When RuIr3GeSi3 (space group R3) (with the lattice vectors of RuCo3GeSi3) is calculated with r2SCAN, the DOS within ~0.2 eV of E_F is 0.465 states/eV per atom.
We ran MACE-MPA-0+D3(BJ) (machine-learned potential) on MnGa2O4 (space group Fd-3m) (+3% uniaxial strain along [110]) and found that its energy difference ΔE with respect to the unstrained lattice is 4.723 meV/atom and its uniaxial normal stress (compression negative) is 4.541 GPa.
Measurements on unstrained Si (Fd-3m) find a volume of 20.02 Å³/atom (300 K, diffraction). When β-tin Si (space group I41/amd) (+2% biaxial strain in the (001) plane) is calculated with GFN1-xTB (tight binding), the average volume per atom is 17.0 Å³/atom.
We ran PET-OMAD-S (machine-learned potential) on ordered Ge0.2Si0.8 (space group R3m) (+2% (10-10) biaxial strain) and found that its average volume per atom is 21.1 Å³/atom.
When BiPFe2O6 (space group R3m) (no spin) is calculated with LDA, the theoretical band gap is 0.00 eV.
When Mg2ZnO3 (space group P-3m1) (under biaxial strain of +3% in the (0001) plane, other dimensions fixed) is calculated with revTPSS, the theoretical lowest direct band-gap energy E_dir is 2.820 eV.
We ran MACE-MPA-0+D3(BJ) (machine-learned potential) on Sr3ZrTi2O9 (space group Cmmm) (-2.25% (001) biaxial strain) and found that its average volume per atom is 12.4 Å³/atom.
When C7Si5 (space group P3m1) is calculated with PBE, the DOS within ~0.4 eV of E_F is 0.178 states/eV per atom.